Simulation summary

[HSE06@PBE] beta-silicon nitride, (0001) plane strained biaxially by -2.4%: calculated Eg = 5.32 eV; vs lab value: unstrained Si3N4 (amorphous): band gap = 5.0 eV (approximate value)
[HSE06@PBE] hexagonal zinc selenide, (0001) plane strained biaxially by -2%: calculated Eg = 2.20 eV; vs lab value: unstrained ZnSe (wurtzite, P63mc): band gap = 2.8 eV (0 K, direct)
[HSE06@PBE] tetragonal zirconia, (001) plane strained biaxially by +2.4%: calculated Eg = 5.59 eV; vs lab value: unstrained ZrO2 (tetragonal, P42/nmc): band gap = 5.8 eV
[PBEsol] HfZrNb₂N₄ (Pmmm), (100) plane strained biaxially by +1.5%: calculated Eg = 0.00 eV
[PBE+D3(BJ)] InGaO₃ (P6₃/mmc): calculated Eg = 1.28 eV; vs lab value: InGaO3 (β-Ga2O3 type, C2/m): band gap = 3.3 eV (approximate)
[LAK] NaEuTl₂ (P4/mmm): calculated Eg = 0.00 eV
[HSE06@PBE] Ba₂SnGeS₄, two-dimensional structure: calculated Eg = 0.83 eV
[HSE06@PBE] CdZnSSe (Cm): calculated Eg = 1.90 eV; vs lab value: Cd0.5Zn0.5S0.5Se0.5 (wurtzite, P63mc): band gap = 2.43 eV (film, 300 K, optical transmission)
[PBE] cubic cadmium selenide (F4̄3m), (111) plane strained biaxially by +0.75%: calculated Eg = 0.54 eV; vs lab value: unstrained CdSe (zincblende, F-43m): band gap = 1.7 eV (300 K)
[PBE+U] CdZnTe₂ (P3m1): calculated Eg = 0.69 eV
[PBE] Ba3SnTi2O9 (Cmm2): calculated Eg = 2.40 eV
[LDA] GaBAs₂ (R3m), lattice fixed to that of GaBP₂: calculated Eg = 0.00 eV